Calculated properties

With r²SCAN+rVV10, we obtain for ZrSSe (P6_3mc, hexagonal) (remark: doubtful) a mean density of states in a window of roughly ±0.2 eV centred on E_F of 0.084 states/eV per atom.

With GGA-PBEsol, we obtain for R8 Si (biaxial ε_∥ = +1%, (0001) plane) a (0001) out-of-plane strain of -0.581 %.

With GGA-PBE, we obtain for Na5Ag3O4 (I4/mmm, tetragonal) an average electron effective mass of 0.72 m_e.

With AM05, we obtain for VPd3 (Pm-3m) (remark: not the ground state) a net spin moment of 0.32 μB per atom.

Calculations on Fe2BaP2Br2 (C2/m, monoclinic) with MACE-MPA-0 (machine-learned potential) yield a formation enthalpy of -0.52 eV atom⁻¹.

With WC, we obtain for ordered Mg0.5Zn0.5TiO3 (R3, rhombohedral) (biaxial ε_∥ = +1%, (0001) plane) (remark: doubtful: it includes the strain energy of another functional's geometry) an energy relative to the unstrained structure of 6.276 meV/atom.

With AM05, we obtain for CoCu (P63/mmc) a net spin moment of 0.76 μB per atom.

With PBE0@PBE, we obtain for WMoS3Se (P3m1) (+1% biaxial strain in the (0001) plane) a calculated smallest valence-to-conduction band gap at the same k-point of 2.542 eV.

Calculations on ordered AlAs0.875Sb0.125 (Pmm2, orthorhombic) with PET-OMat-S (machine-learned potential) yield a Hill-averaged shear modulus G_H of 37.80 GPa, a Young's modulus (Voigt–Reuss–Hill average) of 94.86 GPa, a ν (Hill average) of 0.255, an estimated Vickers hardness (empirical correlation) of 5.708 GPa, an isotropic aggregate V_P of 5.590 km s⁻¹ and a transverse sound velocity v_t of the polycrystalline aggregate of 3.206 km s⁻¹.

With GGA-PBEsol, we obtain for ordered Sn0.25Ge0.75 (R3m, rhombohedral) (biaxial ε_∥ = +0.5%, (0001) plane) an a-axis length of 4.191 Å, a unit-cell edge length c of 20.44 Å, a volumetric mass density of 5.393 g/cm³, a mean nearest-neighbour (NN) spacing of 2.512 Å, a min. Ge–1NN distance of 2.456 Å and a longest Ge–neighbour distance in the first coordination sphere of 2.649 Å.

Calculations on ordered Ga0.5Al0.5N (P3m1, trigonal) with SevenNet-0 (machine-learned potential) yield a minimum optical phonon frequency ω_min at the Γ point (imaginary modes negative) of 179.9 cm-1.

Calculations on Ga6PAs5 (P3m1, trigonal) with PBEsol+D3(BJ) yield a calculated band gap of 0.58 eV.

With GGA-PBE, we obtain for HfSiC2 (P3m1, trigonal) (biaxial ε_∥ = -0.5%, (11-20) plane) (remark: doubtful) a harmonic average of the effective mass of holes over crystal directions of 0.860 m_e.

Calculations on B1 ZnS with GGA-PBE yield an atomic volume of 16.7 Å³ per atom. In the lab, ZnS (10-layer polytype, P63mc) shows a volume of 19.76 Å³/atom (diffraction).

With r2SCAN meta-GGA, we obtain for SiO2 (I4_1/amd, tetragonal) a calculated band gap of 6.98 eV. As measured, SiO2 (phase not stated) has a band gap of 9.0 eV (indirect).

Calculations on ZrCs2I6 (Fm-3m, cubic) (biaxial ε_∥ = -0.8%, (001) plane) with PBE0@PBE yield a calculated smallest valence-to-conduction band gap at the same k-point of 3.615 eV.